DFT results

Q: What does r²SCAN give for YCu2AlCd (I4mm) (at 5 GPa)?
A: The mean atomic volume is 17.8 Å³/atom.

In experiments on HfGeTe4 (Cmc21) at ambient pressure, the volume is 29.03 Å³/atom (290 K, diffraction).
Q: What does vdW-DF3-opt2 give for HfGeTe4 (Cmc2_1) (at 1.5 GPa)?
A: The mean atomic volume is 27.9 Å³/atom.